DFT results

MgCu2TiO4 (P-6m2) | DFT (PBE) | spin polarisation in the vicinity of the Fermi level: -24.31 %
YCoS3 (yttrium cobalt sulfide) (Pm-3m, no. 221) | r2SCAN meta-GGA (remark: doubtful) | spin polarisation in the vicinity of the Fermi level: -57.54 % | max. atomic spin moment m_s: 1.245 μB
intermetallic HfCo2 (Fd-3m, no. 227) | DFT (PBEsol) (remark: doubtful) | spin polarisation in the vicinity of the Fermi level: -32.58 % | max. atomic spin moment m_s: 0.586 μB
LiCo2O4 (lithium cobalt oxide) (P2/m, no. 10), -0.75% uniaxial strain parallel to [010] | DFT (PBE) | spin polarisation in the vicinity of the Fermi level: -89.83 % | max. atomic spin moment m_s: 0.444 μB | σ (uniaxial, tension positive): -2.136 GPa
double perovskite Ba2CoMoO6, biaxially strained by +2% in the (001) plane, cell otherwise fixed | r2SCAN meta-GGA | spin polarisation in the vicinity of the Fermi level: -100 % | max. atomic spin moment m_s: 2.719 μB [measured: unstrained Ba2CoMoO6 (Fm-3m): ordered moment 2 μB (for Co, 4 K, neutron diffraction)]
B2 cobalt aluminide (Pm-3m, no. 221) | r2SCAN meta-GGA (remark: doubtful) | spin polarisation in the vicinity of the Fermi level: 56.64 % | max. atomic spin moment m_s: 0.149 μB
cubic nickel oxide, (001) biaxial strain, ε = +2.4% | WC (remark: not the ground state) | spin polarisation in the vicinity of the Fermi level: -7.85 %
LiCr2O4 (Fd-3m), on the lattice of LiMo2O4 | DFT-LDA (remark: doubtful) | spin polarisation in the vicinity of the Fermi level: 98.08 %